SrTaNO2 in Ama2 by DFT-PBEsol → volume per atom 12.9 Å^3/atom
iron monoxide in Fm-3m, biaxially strained by +1.6% in the (111) plane by DFT-PBEsol → volume per atom 9.6 Å^3/atom [experiment: unstrained FeO (Fm-3m): volume 10.12 Å³/atom (298 K, diffraction)]
Co2PtSi6 (cobalt platinum silicide) in Immm, biaxially strained by -0.75% in the (100) plane by DFT-PBEsol → volume per atom 13.4 Å^3/atom
oldhamite (calcium monosulfide), biaxially strained by +2.4% in the (111) plane by DFT-PBE → volume per atom 24.0 Å^3/atom [experiment: unstrained CaS (Fm-3m): volume 23.03 Å³/atom (diffraction)]
In3GaN3As in Pm, -2.4% uniaxial strain parallel to [100] by DFT-r2SCAN → volume per atom 17.0 Å^3/atom
cubic gallium mononitride, under an applied pressure of 6 GPa by DFT-PBEsol → volume per atom 11.0 Å^3/atom [experiment: GaN (P63mc) at ambient pressure: volume 11.52 Å³/atom (diffraction)]
Ti3Co3GeSi2 in P-6, +2.4% uniaxial strain parallel to [1-100] by DFT (LDA) → volume per atom 12.5 Å^3/atom
Ti3Co2Al2 intermetallic in C2/m, biaxially strained by -0.75% in the (001) plane by MACE-MPA-0 (machine-learned potential) → volume per atom 14.2 Å^3/atom
hafnium(IV) carbide in P63/mmc by PET-OMAD-S (machine-learned potential) → volume per atom 14.6 Å^3/atom
Hg2AsF in P-6m2 by DFT-PBE → volume per atom 24.6 Å^3/atom
GeSiO4 in F-43m by DFT-r2SCAN → volume per atom 18.7 Å^3/atom
Ca2SnO4 in Pbam, -1.5% uniaxial strain along [001] by DFT-r2SCAN → volume per atom 12.9 Å^3/atom [experiment: unstrained Ca2SnO4 (Pbam): volume 13.02 Å³/atom (diffraction)]
ZnIrP2 in R3m by PET-OMat-S (machine-learned potential) → volume per atom 19.3 Å^3/atom
PbZnTe2 (lead zinc telluride) in P-6m2 by rev-vdW-DF2 → volume per atom 38.5 Å^3/atom
Pb2GaNbO6 (lead gallium niobium oxide) in P4/mmm by PET-MAD-S 1.6 (machine-learned potential) → volume per atom 12.6 Å^3/atom
Ta4Co7Ge6 (tantalum cobalt germanide) in Im-3m by MACE-MPA-0 (machine-learned potential) → volume per atom 13.5 Å^3/atom